First-principles data

| Compound | Space group | Functional | Result | measured |
|---|---|---|---|---|
| chalcopyrite GaCuSe₂ | I4̄2d, no. 122 | HSEsol | elastic constant C33 102 GPa; elastic constant C44 44.9 GPa; elastic constant C66 44.7 GPa | - |
| AlHfAu₂ | Fm3̄m, no. 225 | DFT (PBEsol) | energy of formation -0.5 eV per atom | - |
| pyrochlore Ti₂Yb₂O₇ | - | DFT (r2SCAN) | cohesive energy 6.47 eV per atom | - |
| L10 RhTi | - | r2SCAN+D3 | volume 14 Å³ per atom | volume = 14.95 Å³/atom (diffraction) |
| Al₂Li₃ | R3̄m, no. 166 | DFT (r2SCAN) | lattice constant a 4.457 Å; lattice constant c 14.115 Å | a = 4.482, c = 14.18 Å (powder X-ray diffraction) |
| CuCa₂O₃ | Immm, no. 71 | AM05 | spin moment of Cu 0.00 μB | ordered moment = 0.1 μB (for Cu, approximate value) |
| Y-124 (Cu₄YBa₂O₈) | - | B3LYP | calculated band gap 0.0 eV | - |
| K₂Mn(SO₄)₂·2H₂O | P1̄, no. 2 | BLYP | volume 13 Å³ per atom | volume = 11.94 Å³/atom (diffraction) |